First-principles data

When a (001)-oriented surface of Ti-Al compound TiAl₂ in No. 63 (3.8 Å thick) is calculated with DFT (PBEsol), the work function is 4.1 eV.
We ran r2SCAN meta-GGA on a (010)-oriented surface of TiVO₄ (titanium vanadium oxide) in No. 65 (9.7 Å thick) and found that its work function is 5.4 eV.
When a (100)-oriented surface of LuRu₂Si₂ (lutetium ruthenium silicide) in No. 139 (6.2 Å thick) is calculated with DFT (PBE), the work function is 4.4 eV.
We ran DFT (PBEsol) on a (110)-oriented surface of Sc-V-Mn-Co compound ScVMnCo in No. 99 (4.1 Å thick) (remark: doubtful) and found that its work function is 3.6 eV.
When the (100) surface of AgAl in P2/m (3.7 Å film) is calculated with PBEsol+D3(BJ), the work function is 4.0 eV.
When a (100)-oriented surface of MgMnGe (magnesium manganese germanide) in No. 129 (5.8 Å thick) is calculated with RPBE, the work function is 4.0 eV.
We ran DFT (PBE) on a (101)-oriented surface of CoNiSi₄ (cobalt nickel silicide) in No. 123 (12.4 Å thick) and found that its work function is 4.9 eV.
We ran DFT (PBEsol) on the (010) surface of Zr4CrN5 in Immm (4.5 Å film) and found that its work function is 2.7 eV.
We ran WC on the (010) surface of Li2TaNbN4 in C2/m (4.6 Å film) and found that its work function is 4.0 eV.
We ran DFT (PBE) on a (001)-oriented surface of Ti₂NbN₃ (titanium niobium nitride) in No. 139 (12.9 Å thick) and found that its work function is 3.2 eV.
When a (010)-oriented surface of AsSZn in No. 62 (5.5 Å thick) is calculated with DFT-LDA, the work function is 4.9 eV.
We ran DFT (PBEsol) on a (112̄0)-oriented surface of WC-type tantalum carbide (4.5 Å thick) and found that its work function is 4.2 eV. Measurements on TaC (Fm-3m) find a work function of 3.93 eV (298 K).
When a nanosheet of TaWS₄ (tantalum tungsten sulfide) in No. 8 (2L) is calculated with PBE+D3(BJ), the work function is 5.8 eV.
When a (100)-oriented surface of ThGaSi (thorium gallium silicide) in No. 119 (4.2 Å thick) is calculated with DFT (PBEsol), the work function is 3.7 eV.
We ran DFT (PBEsol) on the (11-20) surface of Mo2N in R-3m (5.8 Å film) and found that its work function is 4.1 eV. When Mo2N (phase not stated) is measured, the work function is 5.33 eV.
When a (010)-oriented surface of Ni-Au-Sn compound NiAuSn₈ in No. 21 (17.1 Å thick) is calculated with DFT-LDA, the work function is 4.3 eV.
We ran DFT-LDA on a nanosheet of S₂Se₂SnZr in No. 10 (3L) and found that its work function is 6.2 eV.
We ran r2SCAN meta-GGA on a (010)-oriented surface of Ag-Cu-Sn compound Ag₂CuSn in No. 6 (11.5 Å thick) and found that its work function is 4.5 eV.
When a (001)-oriented surface of cubic scandium nitride (18.1 Å thick) is calculated with DFT (PBE), the work function is 3.6 eV.
We ran LDA+SOC on a nanosheet of 4H-niobium diselenide (4L) and found that its work function is 5.9 eV. Measurements on NbSe2 (P63/mmc) find a work function of 5.9 eV.
When a nanosheet of WReS₄ (tungsten rhenium sulfide) in No. 8 (2L) is calculated with PBE+D3(BJ), the work function is 4.2 eV.
When the point defect Sn_Al (4-fold site) in a sheet of CuAl₂S₄ (copper aluminum sulfide) (1/8 substitution) is calculated with rSCAN (remark: doubtful), the work function is 6.9 eV.
We ran DFT (PBE) on a (112̄0) thin film of Au-Pd-Sn compound AuPdSn₂ (≈8 Å thick, Sn → Pb substitution at the outermost Sn sites) and found that its work function is 4.1 eV.
When the (001) surface of rock-salt TiN in Fm-3m (12.8 Å film) is calculated with PBE+rVV10L, the work function is 3.0 eV. Experiment gives TiN (Fm-3m) a work function of 3.75 eV.
We ran DFT (PBE) on a (001)-oriented surface of Sc₂InN₃ (scandium indium nitride) in No. 71 (4.8 Å thick) and found that its work function is 3.7 eV.
When a (001) film of TiNiSi2 (about 10 Å thick (on the ordered crystal's own axes), with Ta for the outermost Ti) is calculated with r2SCAN meta-GGA, the work function is 4.0 eV.
We ran r²SCAN+SOC on a (010)-oriented surface of TiPtSi (titanium platinum silicide) in No. 62 (7.6 Å thick) and found that its work function is 4.7 eV.
We ran DFT (PBE) on a (111) thin film of rhodium (Rh) (with a thickness of about 11 Å) and found that its work function is 5.2 eV.
We ran DFT (PBE) on a (112̄0)-oriented surface of ZrNbSi₂ (zirconium niobium silicide) in No. 166 (7.4 Å thick) and found that its work function is 4.3 eV.
We ran r2SCAN meta-GGA on a (010)-oriented surface of Ta-W-Mo compound TaWMo₂ in No. 35 (6.8 Å thick) and found that its work function is 4.8 eV.
We ran DFT-LDA on Si substituting for Sb (next to 6 Se) in a sheet of Sb2Se2Te (under -1.6% of biaxial strain in its plane, 12.5% Si) (remark: doubtful) and found that its work function is 5.2 eV.
When a nanosheet of SnMoS₄ (tin molybdenum sulfide) in No. 8 (2L) is calculated with PBE+D3(BJ), the work function is 5.9 eV.